Simulation summary

Calculations on BeGaAlSe$_4$ [I-4, #82] (under biaxial strain of -0.8% in the (001) plane) with WC yield a volume per atom of 21.9 Å3/atom.

Calculations on MgY$_2$F$_8$ [C2/m, #12] with SevenNet-0 (machine-learned potential) yield a volume per atom of 13.4 Å3/atom.

With GFN1-xTB (tight binding), we obtain for SnGeSi6 [Pm] a volume per atom of 23.3 Å3/atom.

With HSE06, we obtain for K2AuBr3Cl [Amm2] a volume per atom of 34.2 Å3/atom.

Calculations on CsAgAsCl$_6$ [C2, #5] (+1% [001] uniaxial strain) with r2SCAN+SOC yield a volume per atom of 34.0 Å3/atom.

Calculations on MgPt$_2$In [P4/mmm, #123] with r²SCAN yield a volume per atom of 16.5 Å3/atom.

With HSE06, we obtain for LiC$_2$O$_2$ [C2/m, #12] a volume per atom of 11.3 Å3/atom.

With PET-OMat-S (machine-learned potential), we obtain for CsCaP [P4/nmm, #129] (under biaxial strain of +0.5% in the (001) plane) a volume per atom of 35.7 Å3/atom.

Calculations on Ag$_4$Cu$_4$BiSb$_3$ [P-43m, #215] with HISS yield a volume per atom of 20.0 Å3/atom.

Calculations on 1T-HfSe$_2$ with HSE06+D3 yield a volume per atom of 25.5 Å3/atom.

With LDA+SOC, we obtain for Cs2MgPbTe4 [I-42m] a volume per atom of 36.2 Å3/atom.

Experiment gives MoO3 (Pnma) a volume of 12.68 Å³/atom (diffraction). With LC-ωPBE, we obtain for MoO$_3$ [P6$_3$, #173] a volume per atom of 12.1 Å3/atom.

With r²SCAN, we obtain for In$_5$N$_2$P$_2$As [R3m, #160] (under biaxial strain of +1.6% in the (0001) plane) a volume per atom of 22.4 Å3/atom.

With GGA-PBEsol, we obtain for Zr$_2$AlB$_6$ [R-3m, #166] a volume per atom of 9.6 Å3/atom.

With PET-OMAD-S (machine-learned potential), we obtain for GaAl$_2$N$_2$As [P2$_1$, #4] a volume per atom of 13.8 Å3/atom.

In the lab, unstrained Bi4Se3 (R-3m) shows a volume of 30.08 Å³/atom (diffraction). With SevenNet-0+D3(BJ) (machine-learned potential), we obtain for laitakarite (Bi4Se3) [R-3m] (+1% biaxial strain in the (0001) plane) a volume per atom of 30.2 Å3/atom.

With GGA-PBEsol, we obtain for Sn$_7$S$_3$Se$_4$ [R3m, #160] a volume per atom of 25.1 Å3/atom.

With LDA, we obtain for NaAlPH [P63mc] (at 7.5 GPa) a volume per atom of 14.3 Å3/atom.

With LDA, we obtain for Al4N3P [P3m1] (at 3 GPa) a volume per atom of 12.0 Å3/atom.

With r²SCAN, we obtain for HfZrLiZn [P4mm, #99] a volume per atom of 18.1 Å3/atom.

Calculations on Fe$_3$Cd [Cmmm, #65] with GGA-PBEsol (remark: doubtful: a reported test of magnetic order or of stability may not show what is said of it) yield a volume per atom of 13.2 Å3/atom.

Calculations on TaRh$_2$Zn [Pmmm, #47] with r²SCAN yield a volume per atom of 14.6 Å3/atom.

As measured, LuPO4 (I41/amd) has a volume of 11.45 Å³/atom (diffraction). Calculations on zircon-type LuPO$_4$ [I4$_1$/amd, #141] with r2SCAN+rVV10 yield a volume per atom of 11.4 Å3/atom.

Calculations on TlHSe [Pm, #6] with r2SCAN+rVV10 yield a volume per atom of 23.2 Å3/atom.

With GGA-PBEsol, we obtain for HfV3C2N2 [P3m1] a volume per atom of 9.7 Å3/atom.

With rigid-ion Morse (force field), we obtain for ZrTi$_2$O$_6$ [Cm, #8] (remark: doubtful) a volume per atom of 11.8 Å3/atom.

Calculations on CdInSbS [R3m, #160] with GGA-PBEsol yield a volume per atom of 29.8 Å3/atom.

Calculations on CsYS$_2$ [R-3m, #166] with PET-MAD-S 1.6 (machine-learned potential) yield a volume per atom of 29.1 Å3/atom.

With HSE06, we obtain for Li$_3$YSc$_2$S$_3$Te$_3$ [P31m, #157] (under biaxial strain of +0.8% in the (10-10) plane) a volume per atom of 24.9 Å3/atom.

Calculations on B5Bi2As2Sb [R3m] with r²SCAN yield a volume per atom of 17.3 Å3/atom.

With r²SCAN, we obtain for Li$_6$PO$_5$I [F-43m, #216] a volume per atom of 11.4 Å3/atom.

With PET-MAD-S 1.6 (machine-learned potential), we obtain for ZnY$_2$ScC [P4/mmm, #123] a volume per atom of 21.5 Å3/atom.